Simulation summary

rhombohedral Sc₂GeTe (R3m), no spin
functional: DFT-r2SCAN
V/N: 23.6 A^3/atom

olivine Cd₂GeO₄
functional: HSEsol
V/N: 13.4 A^3/atom
lab value: volume 13.54 Å³/atom (diffraction)

orthorhombic SiTe (Cmc2₁)
functional: DFT-r2SCAN
V/N: 30.0 A^3/atom

RhSn (P213), no spin
functional: r2SCAN+rVV10
V/N: 17.0 A^3/atom
lab value: RhSn (P213): volume 16.90 Å³/atom (diffraction)

triclinic In₉Sb₈N (P1)
functional: DFT-r2SCAN
V/N: 32.3 A^3/atom

tetragonal SnHgK₂Te₄ (I4̄2m)
functional: DFT-HSE06
V/N: 35.5 A^3/atom

triclinic Zn₁₆Si₈O₃₁S (P1)
functional: r2SCANh
V/N: 11.5 A^3/atom

cubic AlIrTiLi (F4̄3m)
functional: DFT-r2SCAN
V/N: 14.0 A^3/atom

MnAl3 (P-1), no spin
functional: DFT-r2SCAN
V/N: 14.4 A^3/atom

orthorhombic Ga₃CuBa (Cmcm)
functional: r2SCAN+rVV10
V/N: 20.9 A^3/atom

Ba2CdP2 (Cmc21)
functional: DFT-r2SCAN
V/N: 30.8 A^3/atom

Sc2(CN2)3 (R-3c)
functional: DFT-r2SCAN
V/N: 13.5 A^3/atom

tetragonal MnMo₄Ta₅ (P4/mmm)
functional: DFT-r2SCAN
V/N: 16.2 A^3/atom

rhombohedral Ru₃CoLu₂ (R3̄m)
functional: DFT-r2SCAN
V/N: 16.4 A^3/atom

orthorhombic MgCs₂Br₄ (Pnma)
functional: r2SCAN+rVV10
V/N: 38.2 A^3/atom

wollastonite (CaSiO3) (P-1)
functional: DFT-r2SCAN
V/N: 13.2 A^3/atom
lab value: volume 12.56 Å³/atom (diffraction)